Formula; Symmetry; System; Functional; Remark; Result; lab value
InAlO3; R3c; +1.5% biaxial strain parallel to (0001), zero out-of-plane strain; PBE; -; "mean distance to the nearest neighbour 1.970 Å; shortest distance from O to its first shell of neighbours 1.925 Å; longest distance from O to its first shell of neighbours 2.310 Å"; -
MnFe2Ni9; Cmmm; pressure: 3 GPa; MACE-MPA-0 (machine-learned potential); -; volume 11.1 Å³/atom; -
In2PSb; P3m1; -; PBE; -; lowest optical phonon at the zone centre (negative if imaginary) 37.54 cm⁻¹; -
CoPt2NiSi4; Pm; ε_biax = +3% in the (001) plane; LDA; -; density of states within about 0.2 eV of the Fermi level 0.319 states/eV per atom; -
Fe; Fm-3m; -; PBEsol; doubtful; bulk modulus 319 GPa; Fe (phase not stated): bulk modulus 173.1 GPa (293 K, cubic, from single-crystal elastic constants)
CsCl-type CsBr; Pm-3m; +2.4% biaxial strain parallel to (110), zero out-of-plane strain; LDA; -; lowest optical phonon at the zone centre (negative if imaginary) 66.89 cm⁻¹; -
Ti3Co2Al2; C2/m; +0.75% biaxial strain in the (001) plane; MACE-MPA-0 (machine-learned potential); -; volume 14.4 Å³/atom; -
Ba2HgCuO4; P4/mmm; ε_biax = +2.4% in the (100) plane; PBEsol; -; "density of states within about 0.2 eV of the Fermi level 0.091 states/eV per atom; mean in-plane stress, positive in tension 2.957 GPa"; -
CsCrNb2O7; Pmc21; -; PBE+U; -; volume 14.7 Å³/atom; -
SiGe; P-3m1; -; PET-OMAD-S (machine-learned potential); -; bulk modulus 76 GPa; -
hcp Ir; P6_3/mmc; ε_biax = -2% in the (0001) plane; LDA; -; volume 13.5 Å³/atom; unstrained Ir (Fm-3m): volume 14.15 Å³/atom (diffraction)
scheelite-type NaO4I; I41/a; +3% biaxial strain in the (001) plane, other dimensions held; PBE; -; computed smallest direct gap 1.968 eV; -